Computed values

Compound, Space group, Case, Method, Result, measured
CdZnO2, "R3m, rhombohedral", "(11-20) surface plane, d_slab = 5.0 Å", PBE+D3(BJ), CBM depth below vacuum 4.28 eV, -
chalcopyrite copper gallium selenide, "I-42d, tetragonal", "(110) surface plane, d_slab = 6.0 Å", HSE06+D3(BJ), CBM depth below vacuum 4.43 eV, CuGaSe2 (I-42d): electron affinity 4 eV
Al2TaNbO8, "Cm, monoclinic", -, GGA-PBE, mean atomic volume 12.3 Å³/atom, -
In2Al3P2As3, "R3m, rhombohedral", "(11-20) surface plane, d_slab = 8.2 Å", GGA-PBE, CBM depth below vacuum 4.02 eV, -
Sc2AsPO8, I-4m2, "neutral P-on-As antisite, 48-atom cell", HSE, calculated largest spacing between adjacent energy levels near the Fermi level 5.976 eV; calculated highest occupied to lowest unoccupied eigenvalue gap 5.976 eV, -
ZnSnPAs, "R3m, rhombohedral", "(11-20) surface plane, d_slab = 8.3 Å", GGA-PBEsol, CBM depth below vacuum 4.60 eV, -
BaCa2As2, "Cmc21, orthorhombic", -, SevenNet-l3i5 (machine-learned potential), enthalpy of formation -1.16 eV atom⁻¹, -
Cs2SiF6, Fm-3m, "(110) surface, 12.5 Å film", HSE06@PBE, calculated minimum direct band gap 8.474 eV, -
Ta6AsP5, "P-62m, hexagonal", -, PET-OMAD-S (machine-learned potential), mean atomic volume 15.7 Å³/atom, -
InTaO2S2, "Cmmm, orthorhombic", "(100) surface plane, d_slab = 10.1 Å", GGA-PBE, average nearest-neighbour interatomic distance 2.134 Å; height difference between the highest and lowest nuclei in the film 9.354 Å; shortest nearest-neighbor distance 1.867 Å, -
CsCl-type YRh, -, "(110) surface plane, d_slab = 19.1 Å", rev-vdW-DF2, E_vac − EF 3.84 eV, -
gallium(II) telluride, "R3m, rhombohedral", "atomically thin sheet, 1 layer thick", rev-vdW-DF2, calculated minimum direct band gap 1.781 eV, "GaTe (P63/mmc): smallest direct gap 1.45 eV (film, optical transmission)"